First-principles data

| formula | space group | method | average volume per atom [Å^3/atom] | lab value |
|---|---|---|---|---|
| monoclinic Ag3Mg2PtO6 | C2/m | r2SCAN | 12.5 | - |
| trigonal FrLuMo2O8 | P-3m1 | r2SCAN+U | 21.6 | - |
| Sr3CaHf4O12 | Pm | r2SCAN | 13.4 | - |
| ScV2O6 | Cm | r2SCAN+U | 11.2 | - |
| cubic CaMn3V4O12 | Im-3 | r2SCAN | 10.0 | - |
| rhombohedral ZnSc2GeO6 | R3 | r2SCAN | 10.8 | - |
| triclinic FeSb2F8 | P-1 | r2SCAN+U+rVV10 | 14.4 | - |
| monoclinic FeAsO4 | P21/c | r2SCAN+U | 12.5 | volume 12.36 Å³/atom (diffraction) |
| CsUO2(NO3)3 | R-3c | r2SCAN | 16.5 | - |
| rhombohedral LiNO3 | R-3c | r2SCAN | 9.4 | - |
| monoclinic K4B2O5 | C2/c | r2SCAN | 15.2 | - |
| SrLaMgNbO6 | I-4 | r2SCAN | 12.6 | - |
| rhombohedral Zn2In2S5 | R3m | r2SCAN+rVV10 | 21.8 | volume 22.00 Å³/atom (diffraction) |
| trigonal Ba3Ir2H12 | P-3m1 | r2SCAN | 13.6 | - |
| triclinic LiCo(SO4)F | P-1 | r2SCAN+U | 11.1 | - |
| cubic CuCo4GaS8 | F-43m | r2SCAN | 15.5 | - |